Calculated properties

According to G0W0 from r2SCAN, α-elemental boron has a calculated Eg^G₀W₀ of 2.11 eV. When B (phase not stated) is measured, the band gap is 1.55 eV (298 K).
According to G0W0 from r2SCAN, MgHg2Cd2Te5 (I-4m2) has a calculated Eg^G₀W₀ of 1.18 eV.
According to G0W0 from r2SCAN, double perovskite strontium yttrium tantalate has a calculated Eg^G₀W₀ of 6.17 eV. As measured, Sr2YTaO6 (P21/c) has an optical gap of 4.7 eV (at room temperature, from the onset of optical absorption).
At the G0W0 from r2SCAN level, calcium-ferrite-type CaGa2O4 (atoms: as cut) shows a calculated Eg^G₀W₀ of 5.79 eV.